First-principles data

Ba2 In5 Mg3 (space group P-4m2) by r²SCAN => enthalpy of formation -0.5 eV per atom
Nb1 V1 W2 (space group F-43m) by r²SCAN => electronic density of states at the Fermi level N(EF) 0.82 per eV per atom
Mn1 Zn2 (space group P-62m) by r²SCAN => total magnetic moment per atom 0.0 μ_B/atom
Hg3 Ni3 O8 Pd1 (space group C2/m) by r2SCAN+U => modulus of the Ni atomic spin moment with SO coupling 1.67 Bohr magnetons
Br8 Ge1 Pb3 (space group R-3m) by r2SCAN+rVV10 shifted to the HSE06 gap => photon energy at which the direct absorption coefficient reaches 1 μm⁻¹ 3.55 eV, calculated optical absorption onset relative to Eg 0.82 eV, photon energy at which the direct absorption coefficient reaches 10 μm⁻¹ 4.21 eV, coefficient of direct absorption for 589 nm light 0.00 per μm, η_max of an ideal 0.5 μm thick solar cell (direct transitions only) 1.8 %
C4H10BN3 (space group P2_1/c) by r2SCAN+rVV10 => atomic volume 8 Å3/atom [expt.: volume 9.30 Å³/atom (203 K, diffraction)]
Cd1 Ge2 Sm2 (space group P4/mbm) by r²SCAN => elastic stiffness C11 111 GPa, elastic stiffness C12 55.4 GPa, elastic stiffness C13 59.2 GPa, elastic stiffness C33 130 GPa, elastic stiffness C44 73.6 GPa, elastic stiffness C66 57.3 GPa
Cs2 O3 Pb1 (space group Cmcm) by r²SCAN => energy separation ΔE to the next valence band 0.00 eV
Au1 Cu2 Zn2 (space group C2/m) by r²SCAN => atomic volume 14 Å3/atom
Cl2 I4 Tl2 V1 (space group C2/m) by r2SCAN+U+rVV10 => total magnetic moment per atom 0.1 μ_B/atom
Cu1 Hf1 In1 Ir1 (space group F-43m) by r²SCAN => atomic volume 17 Å3/atom
Ca1 F6 Mn1 (space group Fm-3m) by r2SCAN+U => bulk/shear modulus ratio 2.51, longitudinal sound velocity 6.15 km s⁻¹, S-wave velocity VS 3.14 km s⁻¹, Debye sound velocity vD 3.51 km s⁻¹, ΘD 410 K, κL,min 1.1 W/mK
C18H24CdN10O6 (space group P-1) by r2SCAN+rVV10 => elastic stiffness C11 21.3 GPa, elastic stiffness C12 11.5 GPa, elastic stiffness C13 13.2 GPa, elastic stiffness C22 26.3 GPa, elastic stiffness C23 18.7 GPa, elastic stiffness C33 56.9 GPa
Ca1 La1 Mg4 (space group Imm2) by r²SCAN => plasma energy 3.33 eV, root-mean-square Fermi velocity 3.53 ×10⁵ m/s, electrical resistivity times electron MFP 17.1 ×10⁻¹⁶ Ω m², min. plasma freq. 2.78 eV, largest principal plasma frequency 3.61 eV, ρλ product along the best axis 14.6 ×10⁻¹⁶ Ω m²
Ga5 Y2 Zn12 (space group R-3m) by r²SCAN => Y 4d partial density of states at the Fermi level per eV per Y atom 0.51, Zn 3d partial density of states at the Fermi level per eV per Zn atom 0.009, Ga 4s partial density of states at the Fermi level per eV per Ga atom 0.092, Ga 4p partial density of states at the Fermi level per eV per Ga atom 0.18
Au3 Ba3 Ga1 (space group C2/m) by r²SCAN => mean Bader effective charge QB of Ba 1.23 e, mean Bader effective charge QB of Au -1.22 e, mean Bader effective charge QB of Ga -0.04 e
Ag2 F2 O1 (space group C2/m) by r²SCAN => mean atoms-in-molecules (AIM) basin volume for Ag 17.9 Å3, mean atoms-in-molecules (AIM) basin volume for O 13.4 Å3, mean atoms-in-molecules (AIM) basin volume for F 13.4 Å3
As1 La6 O12 (space group R-3) by r²SCAN => incompressibility 122 GPa
In5 La6 Sr1 (space group Immm) by r²SCAN => Sr 4d partial density of states at the Fermi level per eV per Sr atom 0.46, La 5d partial density of states at the Fermi level per eV per La atom 0.98, La 4f partial density of states at the Fermi level per eV per La atom 0.11, In 5s partial density of states at the Fermi level per eV per In atom 0.037, In 5p partial density of states at the Fermi level per eV per In atom 0.50
Cu2HgSiSe3S (space group Cm) by r²SCAN => Si–S nearest-neighbor distance 2.15 Å, Cu–S nearest-neighbor distance 2.27 Å, Si–Se nearest-neighbor distance 2.30 Å, Hg–S nearest-neighbor distance 2.65 Å
Ag2 Ca1 F8 Hf1 (space group Pmmm) by r²SCAN => enthalpy of formation -3.1 eV per atom
Pt1 Sb1 Zn1 (space group F-43m) by r²SCAN => DOS(EF) (with SOC) 0.31 per eV per atom
C5H6ClN3 (space group P2_1/c) by HSE => calculated Eg (direct) 4.23 eV, calculated band gap with SOC 4.22 eV
Rb2CmBr6 (space group P-3m1) by r2SCAN+rVV10 => dNN(Cm–Br) 2.79 Å, Rb–Br nearest-neighbor distance 3.72 Å